Computed values

When monoclinic ordered Zr₀.₅Ti₀.₅Si (space group P2₁/m, No. 11) (biaxially strained by +1% in the (010) plane, cell otherwise fixed) is calculated with PBEsol, the density of electronic states g(E) within roughly 0.2 eV on either side of the Fermi level is 0.327 states/eV per atom.

We ran LDA on tetragonal ordered Hf₀.₅Zr₀.₅N (space group P4/mmm, No. 123) (biaxially strained by +2.4% in the (001) plane, cell otherwise fixed) and found that its density of electronic states g(E) within roughly 0.2 eV on either side of the Fermi level is 0.325 states/eV per atom and its average band velocity magnitude at EF is 9.748 10⁵ m/s.

We ran RPBE on tetragonal V₂O₅ (vanadium pentoxide) (space group I4/mmm, No. 139) and found that its density of electronic states g(E) within roughly 0.2 eV on either side of the Fermi level is 0.303 states/eV per atom.

When LiPbBi (space group F-43m) is calculated with r²SCAN, the density of electronic states g(E) within roughly 0.2 eV on either side of the Fermi level is 0.200 states/eV per atom and the average band velocity magnitude at EF is 4.652 10⁵ m/s.

We ran PBEsol on Mo (molybdenum) and found that its density of electronic states g(E) within roughly 0.2 eV on either side of the Fermi level is 0.621 states/eV per atom, its average band velocity magnitude at EF is 7.930 10⁵ m/s, its GH is 127.6 GPa, its aggregate Young's modulus Y (VRH) is 331.9 GPa, its c11 is 491.5 GPa and its c12 is 171.2 GPa. Experimentally, it has a shear modulus of 117 GPa (297 K), a Young's modulus of 324 GPa (wire), a C11 of 462 GPa (single crystal, 300 K) and a C12 of 176 GPa (single crystal, 293 K, ultrasonic).

When tetragonal BSb (boron antimonide) (space group P4/nmm, No. 129) is calculated with rev-vdW-DF2 (remark: doubtful), the density of electronic states g(E) within roughly 0.2 eV on either side of the Fermi level is 0.339 states/eV per atom and the average band velocity magnitude at EF is 9.164 10⁵ m/s.

We ran SCAN on trigonal ordered InP₀.₅Sb₀.₅ (space group P3m1, No. 156) (-0.5% (11-20) biaxial strain) (remark: doubtful: the k-mesh, or the interpolation on it, may be too coarse) and found that its density of electronic states g(E) within roughly 0.2 eV on either side of the Fermi level is 0.042 states/eV per atom.

When trigonal Hf₂NbO₆ (space group P-3m1, No. 164) is calculated with TPSS, the density of electronic states g(E) within roughly 0.2 eV on either side of the Fermi level is 0.682 states/eV per atom.

We ran PBEsol on tetragonal La₆ZnPbC₂ (space group P4/mmm, No. 123) and found that its density of electronic states g(E) within roughly 0.2 eV on either side of the Fermi level is 0.909 states/eV per atom.

We ran r²SCAN on monoclinic ordered Hf₁.₅Zr₁.₅O (space group C2, No. 5) (+2% (001) biaxial strain) and found that its density of electronic states g(E) within roughly 0.2 eV on either side of the Fermi level is 0.572 states/eV per atom.

We ran PBE+D3(BJ) on hexagonal WPtS₄ (space group P-6m2, No. 187) (+2% (0001) biaxial strain) and found that its density of electronic states g(E) within roughly 0.2 eV on either side of the Fermi level is 0.483 states/eV per atom, its E_strain is 8.081 meV/atom and its direction-averaged in-plane stress σip (positive for tension) is 3.696 GPa.

When W (tungsten) is calculated with r²SCAN, the density of electronic states g(E) within roughly 0.2 eV on either side of the Fermi level is 0.392 states/eV per atom, the average band velocity magnitude at EF is 8.738 10⁵ m/s, the GH is 159.1 GPa, the aggregate Young's modulus Y (VRH) is 411.7 GPa, the c11 is 570.5 GPa and the c12 is 213.3 GPa. When it is measured, the shear modulus is 150 GPa (soft), the Young's modulus is 410 GPa (bcc, 293 K), the C11 is 523.3 GPa (single crystal, 298 K) and the C12 is 206 GPa (single crystal).